DFT results

Calculations on orthorhombic silicon diselenide with LDA (remark: doubtful: it relaxed to a cell whose proportions differ from the given one's by over 8%) yield a volume of 25.9 Å³/atom. Measurements on SiSe2 (Ibam) find a volume of 28.28 Å³/atom (diffraction).
Calculations on LaNiSi (I4_1md) (under biaxial strain of -4.5% in the (001) plane) with r²SCAN yield a volume of 19.5 Å³/atom.
With RPBE+D3, we obtain for MgZnNBr (R3m) a volume of 15.7 Å³/atom.
With MACE-MPA-0 (machine-learned potential), we obtain for NaBaCePO6 (F-43m) a volume of 13.0 Å³/atom.
Calculations on paraelectric LiNbO3 (R-3c) with LDA yield a volume of 10.4 Å³/atom. When it is measured, the volume is 10.29 Å³/atom (diffraction).
Calculations on In2SbAs (P-4m2) with r²SCAN yield a volume of 31.8 Å³/atom.
Calculations on Fe3AsO7 (R3m) with PBE+U yield a volume of 12.6 Å³/atom.
With WC, we obtain for baddeleyite-type hafnium oxide (P = 6 GPa) a volume of 11.0 Å³/atom. When HfO2 (P21/c) at ambient pressure is measured, the volume is 11.53 Å³/atom (diffraction).
With PBEsol, we obtain for Sc3GaN4 (P2_1/m) a volume of 10.8 Å³/atom.
With PBE, we obtain for Fe3Co2Ni (Cmmm) a volume of 11.5 Å³/atom.
Calculations on TiMo3 (Fm-3m) with PET-OMat-S (machine-learned potential) yield a volume of 15.7 Å³/atom.
With LDA, we obtain for GeSi2O6 (C222) (+1.5% [001] uniaxial strain) a volume of 14.4 Å³/atom.
With PET-OMat-S (machine-learned potential), we obtain for Fe2PtNi (Pmmm) a volume of 12.7 Å³/atom.
With PET-OMAD-S (machine-learned potential), we obtain for Cs3BrI2 (C2/m) (P = 6 GPa) a volume of 33.9 Å³/atom.
With r²SCAN, we obtain for Rh5B4 (P6_3/mmc) a volume of 10.8 Å³/atom. Experimentally, it has a volume of 10.72 Å³/atom (diffraction).
With PW91, we obtain for L10 NiCu (P4/mmm) a volume of 11.4 Å³/atom.